Bi2O2S (P-3m1, No. 164), -1% biaxial strain in the (0001) plane
functional: DD-r²SCANH
calculated band gap: 2.4 eV

In2Ga5Sb7 (R3m, No. 160)
functional: DFT (r2SCAN)
volume: 31 Å³ per atom

HfNb3CN3 (Pm-3m, No. 221)
functional: r²SCAN-L
volume: 11 Å³ per atom

NaBeAs (P-6m2)
functional: PET-MAD-S 1.6 (machine-learned potential)
remark: without LO-TO splitting
top optical phonon: 580 cm⁻¹

SnZn3Se3Te (R3m)
functional: DFT (r2SCAN)
density of states within about 0.2 eV of the Fermi level: 0.168 states/eV per atom

KRhO2 (R-3m, No. 166)
functional: DFT (r2SCAN)
remark: doubtful: two programs disagree under PBEsol
lattice thermal conductivity along the c axis at 300 K: 11.73 W/(m K)

AuRhO2 (P6_3/mmc, No. 194)
functional: DFT (PBEsol)
mean electron mass: 0.53 electron masses

Nb2Ag (I4/mcm, No. 140)
functional: BEEF-vdW
lowest optical phonon at the zone centre (negative if imaginary): 36.96 cm⁻¹

GaAl3N2P2 (P3m1), +4.5% biaxial strain in the (0001) plane, other dimensions held
functional: MACE-MPA-0 (machine-learned potential)
remark: without LO-TO splitting
top optical phonon: 615 cm⁻¹

PdNi2Ga (P4/mmm, No. 123)
functional: DFT (PBEsol)
elastic constant C12: 174.2 GPa
elastic constant C13: 166.6 GPa
elastic constant C33: 254.1 GPa
elastic constant C44: 111.9 GPa
largest spin moment on one atom: 0.344 μB
Poisson's ratio (Hill average): 0.330

MoIrZn (P4mm, No. 99)
functional: PET-OMAD-S (machine-learned potential)
energy of formation: -0.2 eV per atom

Cu2In2STe3 (C2)
functional: DFT (r2SCAN)
mean electron mass: 0.06 electron masses

CsLuO2 (R-3m, No. 166)
functional: PET-MAD-S 1.6 (machine-learned potential)
elastic constant C44: 32.75 GPa
Poisson's ratio (Hill average): 0.241
longitudinal speed of sound in a polycrystal: 4.416 km/s
transverse speed of sound in a polycrystal: 2.581 km/s
elastic Debye temperature: 327.5 K

LaSn2 (I41/amd)
functional: DFT (LDA)
lowest optical phonon at the zone centre (negative if imaginary): 18.95 cm⁻¹

Ba3Ca (P4/mmm)
functional: hybrid DFT (HSE06)
remark: doubtful: the average over energy may be far from the value at the Fermi level itself, and can even change the other way
density of states within about 0.2 eV of the Fermi level: 1.109 states/eV per atom

SrBi2HfO6 (R3, No. 146), at 4 GPa
functional: G0W0+BSE
refractive index at 589 nm with excitons: 2.513

Hg2SSe (P-4m2, No. 115)
functional: HSE12
volume: 27 Å³ per atom

InAlO3 (R-3, No. 148)
functional: DFT (PBEsol)
elastic constant C13: 116.1 GPa
elastic constant C33: 316.3 GPa
elastic constant C44: 80.67 GPa
Poisson's ratio (Hill average): 0.302
longitudinal speed of sound in a polycrystal: 7.297 km/s
transverse speed of sound in a polycrystal: 3.888 km/s

Pd3HgO6 (Cmmm)
functional: PET-OMat-S (machine-learned potential)
remark: without LO-TO splitting
top optical phonon: 623 cm⁻¹

OsGaAl (I4mm, No. 107)
functional: vdW-DF-cx
remark: doubtful: the gap is so narrow that the bands may be crossed or inverted
calculated smallest direct gap: 1.153 eV

scheelite-type ScVO4 (I41/a), +1.5% biaxial strain in the (001) plane
functional: G0W0+BSE
binding energy of the lowest direct exciton: 0.795 eV
energy of the lowest bright exciton: 3.508 eV
refractive index at 589 nm with excitons: 2.414

Cd4Bi (P-3m1), on the lattice of In4Bi
functional: DFT (PBEsol)
calculated band gap: 0.0 eV

orthorhombic LaTaO4
functional: DFT (r2SCAN)
lattice constant a: 3.952 Å
lattice constant b: 14.71 Å
lattice constant c: 5.649 Å
density: 7.763 g/cm³
mean distance to the nearest neighbour: 2.021 Å
measured: a = 3.948, b = 14.688, c = 5.679 Å (diffraction, on the paper's own axes)

PbSnSe2 (P4/mmm, No. 123)
functional: DFT (PBEsol)
energy of formation: -0.5 eV per atom

MgRuGa (Pmmm, No. 47)
functional: SevenNet-l3i5 (machine-learned potential)
shear modulus (Hill average): 32.70 GPa
Young's modulus (Hill average): 87.89 GPa
Poisson's ratio (Hill average): 0.344
longitudinal speed of sound in a polycrystal: 4.994 km/s
transverse speed of sound in a polycrystal: 2.437 km/s
elastic Debye temperature: 302.2 K

Na2BaSrBi2 (P-4m2)
functional: hybrid DFT (HSE06)
lowest optical phonon at the zone centre (negative if imaginary): 43.68 cm⁻¹

VMo2N3 (R32, No. 155)
functional: hybrid DFT (HSE06)
density of states within about 0.2 eV of the Fermi level: 0.394 states/eV per atom
shear modulus (Hill average): 232.9 GPa
Young's modulus (Hill average): 583.6 GPa
elastic constant C11: 701.3 GPa
elastic constant C12: 195.2 GPa
elastic constant C13: 225.3 GPa

WMo4 (R-3m, No. 166)
functional: DFT (PBEsol)
density of states within about 0.2 eV of the Fermi level: 0.569 states/eV per atom

Ta5Ti3C4 (Cm, No. 8)
functional: hybrid DFT (HSE06)
calculated band gap: 0.0 eV

NbCo2Cu (Fm-3m, No. 225), on the lattice of NbCo2Al
functional: optB88-vdW
calculated band gap: 0.0 eV

YInS2 (R-3m, No. 166)
functional: HSE03
calculated smallest direct gap: 2.593 eV
hole mass (harmonic mean over directions): 0.300 m_e

Al3PAs2 (Imm2)
functional: MS2
remark: doubtful: it includes the strain energy of another functional's geometry
energy of formation: -0.7 eV per atom